{"formula": "YSc₂N₃(101̄0) surface", "sg": "P3̄m1, trigonal", "case": "11.3 Å film", "xc": "PBEsol", "average DOS within approximately ±0.2 eV of the Fermi level [states/eV per atom]": 0.300}
{"formula": "fluorite-type CoSi2", "sg": "Fm-3m", "case": "(110) surface, 5.6 Å film", "xc": "PBEsol", "average DOS within approximately ±0.2 eV of the Fermi level [states/eV per atom]": 0.496}
{"formula": "ordered RuGe₀.₅Si₀.₅", "case": "(100) slab, about 10 Å thick, with Sn for the outermost Ge", "xc": "r²SCAN", "average DOS within approximately ±0.2 eV of the Fermi level [states/eV per atom]": 0.696}
{"formula": "C54 titanium disilicide(001) surface", "sg": "Fddd, orthorhombic", "case": "4.2 Å film", "xc": "r²SCAN", "average DOS within approximately ±0.2 eV of the Fermi level [states/eV per atom]": 0.669}
{"formula": "NiRuHf₂(110) surface", "sg": "P4/mmm, tetragonal", "case": "6.7 Å film", "xc": "PBEsol", "average DOS within approximately ±0.2 eV of the Fermi level [states/eV per atom]": 0.675}
{"formula": "hafnium monosilicide", "case": "(100) slab, about 14 Å thick, with Zr for the outermost Hf", "xc": "r²SCAN", "average DOS within approximately ±0.2 eV of the Fermi level [states/eV per atom]": 0.476}
{"formula": "CoFeTe₂", "sg": "P4̄m2, tetragonal", "case": "2D sheet, 1 layer", "xc": "LDA", "remark": "doubtful", "average DOS within approximately ±0.2 eV of the Fermi level [states/eV per atom]": 0.668}
{"formula": "Al₂Cu₃", "case": "(001) slab, about 8 Å thick ({210} on the underlying cubic axes), with Zn for the outermost Al", "xc": "PBEsol", "average DOS within approximately ±0.2 eV of the Fermi level [states/eV per atom]": 0.365}
{"formula": "stage-1 LiC₆(101̄0) surface", "case": "11.2 Å film", "xc": "optB88-vdW", "average DOS within approximately ±0.2 eV of the Fermi level [states/eV per atom]": 0.270}
{"formula": "beta-cobalt(001) surface", "case": "20.8 Å film", "xc": "PW91", "average DOS within approximately ±0.2 eV of the Fermi level [states/eV per atom]": 1.115, "spin polarization near the Fermi level [%]": -74.28, "largest local spin magnetic moment μ_spin [μ_B]": 1.843}
{"formula": "RuIr", "sg": "R-3m", "case": "(11-20) surface, 8.0 Å film", "xc": "PBE", "remark": "doubtful", "average DOS within approximately ±0.2 eV of the Fermi level [states/eV per atom]": 1.285}
{"formula": "silver", "case": "(001) slab, about 8 Å thick, with Pd for the outermost Ag", "xc": "WC", "remark": "doubtful", "average DOS within approximately ±0.2 eV of the Fermi level [states/eV per atom]": 0.550}
{"formula": "L10 FeNi", "experimental value": "FeNi (alloy, Fm-3m): ordered moment 2.6 μB (for Fe, neutron diffuse scattering)", "xc": "revPBE", "average DOS within approximately ±0.2 eV of the Fermi level [states/eV per atom]": 0.624, "average Fermi velocity [10⁵ m/s]": 4.769, "spin polarization near the Fermi level [%]": -45.27, "largest local spin magnetic moment μ_spin [μ_B]": 2.669}
{"formula": "γ-Nb4N3", "sg": "I4/mmm", "case": "(100) surface, 6.5 Å film", "xc": "PBEsol", "average DOS within approximately ±0.2 eV of the Fermi level [states/eV per atom]": 0.523}
{"formula": "Cu₂NiCo", "sg": "Pmmm, orthorhombic", "xc": "PBEsol", "average DOS within approximately ±0.2 eV of the Fermi level [states/eV per atom]": 1.198, "average Fermi velocity [10⁵ m/s]": 2.432, "spin polarization near the Fermi level [%]": -67.14, "Voigt–Reuss–Hill shear modulus [GPa]": 71.37, "Hill-averaged Young's modulus [GPa]": 190.8, "largest local spin magnetic moment μ_spin [μ_B]": 1.618}
{"formula": "B19 MoIr", "sg": "Pmma", "case": "(100) surface, 13.4 Å film", "xc": "PBE", "average DOS within approximately ±0.2 eV of the Fermi level [states/eV per atom]": 0.787}
{"formula": "CuCo(112̄0) surface", "sg": "P6̄m2, hexagonal", "case": "6.2 Å film", "xc": "PBE", "average DOS within approximately ±0.2 eV of the Fermi level [states/eV per atom]": 1.079, "spin polarization near the Fermi level [%]": -71.85, "largest local spin magnetic moment μ_spin [μ_B]": 1.860}
{"formula": "NbTiGeSi₃", "sg": "C2, monoclinic", "xc": "PBEsol", "average DOS within approximately ±0.2 eV of the Fermi level [states/eV per atom]": 0.262}
{"formula": "TaMo", "sg": "Pm-3m", "case": "(110) surface, 18.1 Å film", "xc": "PBE", "average DOS within approximately ±0.2 eV of the Fermi level [states/eV per atom]": 0.757}
{"formula": "layered MoLiO₂(112̄0) surface", "sg": "R3̄m, rhombohedral", "case": "4.1 Å film", "xc": "revPBE", "average DOS within approximately ±0.2 eV of the Fermi level [states/eV per atom]": 0.498}
{"formula": "SnTiS₄", "sg": "P2/m, monoclinic", "xc": "rev-vdW-DF2", "average DOS within approximately ±0.2 eV of the Fermi level [states/eV per atom]": 0.193}
{"formula": "1T-palladium ditelluride", "xc": "LDA", "average DOS within approximately ±0.2 eV of the Fermi level [states/eV per atom]": 0.494, "average Fermi velocity [10⁵ m/s]": 6.384}
{"formula": "NbMoN2", "sg": "P-6m2", "case": "(11-20) surface, 7.3 Å film", "xc": "PW91", "average DOS within approximately ±0.2 eV of the Fermi level [states/eV per atom]": 0.409}
{"formula": "PdCo", "sg": "P6̄m2, hexagonal", "experimental value": "Co0.5Pd0.5 (alloy, Fm-3m): ordered moment 1.97 μB (for Co, magnetic diffuse neutron scattering)", "xc": "PBEsol", "average DOS within approximately ±0.2 eV of the Fermi level [states/eV per atom]": 0.997, "average Fermi velocity [10⁵ m/s]": 3.419, "spin polarization near the Fermi level [%]": -73.35, "largest local spin magnetic moment μ_spin [μ_B]": 2.011}